Simulation summary

Experiment gives CsCuBr3 (C2221) a band gap of 1.8 eV (orthorhombic, face-sharing octahedral dimers, powder, 300 K, diffuse reflectance UV-Vis). Calculations on orthorhombic cesium copper tribromide in C222₁ with B3LYP yield a calculated widest band gap in the vicinity of the Fermi level of 3.229 eV and a calculated occupied-unoccupied gap of 1.107 eV.
Calculations on neutral H in an interstitial position in vacancy-ordered double perovskite rubidium hafnium chloride in Fm3̄m (simulation box of 36 atoms) with DFT-PBEsol yield a calculated widest band gap in the vicinity of the Fermi level of 3.662 eV and a calculated occupied-unoccupied gap of 0.136 eV.